DFT results

[DFT (PBEsol)] LaCo2Zn2 (space group I4/mmm): V/N = 16.2 Å³/atom
[DFT (PBEsol)] PbCd4S3Se2 (space group #12): V/N = 21.9 Å³/atom
[DFT (r2SCAN)] α-lithium nitride: V/N = 10.9 Å³/atom; vs expt.: volume 11.36 Å³/atom (diffraction)
[DFT (PBEsol)] USi3 (uranium trisilicide) (space group #221), biaxially strained by +0.5% in the (001) plane: V/N = 15.9 Å³/atom; vs expt.: unstrained USi3 (Pm-3m): volume 16.36 Å³/atom (diffraction)
[SCAN+rVV10] TiGe (space group #65): V/N = 15.6 Å³/atom
[hybrid DFT (HSE06)] Na3Mn2BiO6 (space group C2/m), at 15 GPa: V/N = 10.8 Å³/atom
[DFT (PBEsol)] PtS (platinum(II) sulfide) (space group #84): V/N = 16.8 Å³/atom; vs expt.: PtS (P42/mmc): volume 18.36 Å³/atom (diffraction)
[MACE-MPA-0 (machine-learned potential)] VNi (space group #123), uniaxial strain ∥ [001]: -1%: V/N = 12.0 Å³/atom
[DFT (PBEsol)] TaNb2As3 (space group Immm), at 3 GPa: V/N = 17.5 Å³/atom
[DFT (r2SCAN)] Pb3Ge2Sn (space group I-4m2), -0.75% biaxial strain in the (001) plane: V/N = 33.8 Å³/atom
[rVV10] GeH3BCl5NSi (space group #11), under an applied pressure of 1 GPa: V/N = 18.2 Å³/atom
[vdW-DF-C09] AsSe (space group Cmc21), at 4.5 GPa: V/N = 21.3 Å³/atom; vs expt.: AsSe (P21/c) at ambient pressure: volume 26.63 Å³/atom (diffraction)
[DFT (PBEsol)] NaScS2 (space group R-3m), +1.5% uniaxial strain along [11-20]: V/N = 19.8 Å³/atom
[DFT (LDA)] ScAl2B6 (space group #191): V/N = 8.6 Å³/atom
[rMS-RPBEl] Cr3Pt (space group #221): V/N = 12.3 Å³/atom; vs expt.: Cr3Pt (Pm-3n): volume 13.08 Å³/atom (diffraction)
[vdW-DF3-opt2] fcc argon: V/N = 35.7 Å³/atom